Simulation summary

Task: estimate the AM05 result for CsK2MnSe4 (I-42m) (spins 120° spiral).
Answer: net spin moment 0.00 μB per atom

Q: What does HSE06 give for RhCo7 (#187) (+2.4% biaxial strain parallel to (11-20), zero out-of-plane strain)?
A: The net spin moment is 1.81 μB per atom.

Q: What does PBEsol+SOC give for VSb3S8 (#166) (keeping the VSb3Se8 lattice)?
A: The net spin moment is 0.10 μB per atom.

Q: What does PBEsol give for FeCoMn4 (#11) (remark: doubtful)?
A: The net spin moment is 0.06 μB per atom.

Task: estimate the PBEsol result for Hf2VS2Se4 (P-3m1) (+1.6% uniaxial strain along [0001]).
Answer: net spin moment 0.12 μB per atom

Task: estimate the HISS result for Ba2MnP2O8 (C2/m) (-0.8% biaxial strain in the (001) plane).
Answer: net spin moment 0.38 μB per atom

Q: What does HSE06 give for VTe (Cmcm) (+2% biaxial strain in the (001) plane, other dimensions held)?
A: The net spin moment is 0.00 μB per atom.

Q: What does HSE06 give for Cs4TiVF10 (#12) (keeping the Rb4TiVF10 lattice)?
A: The net spin moment is 0.19 μB per atom.

Task: estimate the PBEsol result for Co3Al2 (#123).
Answer: net spin moment 0.40 μB per atom

Task: estimate the PBEsol result for Ti8CoPd3 (#123).
Answer: net spin moment 0.03 μB per atom

Q: What does LDA (VWN) give for MnAu6Ag2 (#12)?
A: The net spin moment is 0.47 μB per atom.

Task: estimate the r2SCAN result for MnCo2Al3 (#123) (remark: doubtful: the cell isn't fully relaxed).
Answer: net spin moment 0.55 μB per atom

Task: estimate the CAM-B3LYP result for Rb2AgHoF6 (#87) (keeping the Rb2NaHoF6 lattice).
Answer: net spin moment 0.40 μB per atom

Q: What does PBEsol give for VSe (#63)?
A: The net spin moment is 0.00 μB per atom.

Q: What does HSE06 give for HfZr2VN4 (#8) (+1.5% uniaxial deformation along [100], cell otherwise fixed)?
A: The net spin moment is 0.00 μB per atom.

Q: What does HISS give for V2TiMoS8 (Pmm2)?
A: The net spin moment is 0.17 μB per atom.

Task: estimate the r2SCAN result for BaLuCuFeO5 (#99) (+1.5% uniaxial deformation along [110], cell otherwise fixed) (remark: not the ground state).
Answer: net spin moment 0.54 μB per atom

Task: estimate the r2SCAN result for MnFeIr2Co2In2 (#23).
Answer: net spin moment 1.23 μB per atom

Task: estimate the LDA result for BaNi4InO7 (#216) (UUDD spin arrangement).
Answer: net spin moment 0.00 μB per atom

Q: What does PBEsol give for CuSeO3 (#11) (keeping the AgSeO3 lattice)?
A: The net spin moment is 0.12 μB per atom.
Experiment gives unstrained CuSeO3 (Pnma) a saturation moment per atom of 0.16 μB (powder, SQUID magnetometry in 1 T).

Task: estimate the MGGAC result for Heusler Co2FeSi.
Answer: net spin moment 1.50 μB per atom
In experiments on it, the saturation moment per atom is 1.492 μB (L2_1 Heusler, 5 K, SQUID magnetometry).

Q: What does AM05 give for FeCN2 (P-6m2)?
A: The net spin moment is 0.00 μB per atom.

Task: estimate the r2SCAN result for IrCr2SbO8 (#65) (uniaxially strained by +1.5% along [001]) (remark: doubtful).
Answer: net spin moment 0.33 μB per atom

Q: What does LDA give for VSn2S3Te2Se (#8)?
A: The net spin moment is 0.10 μB per atom.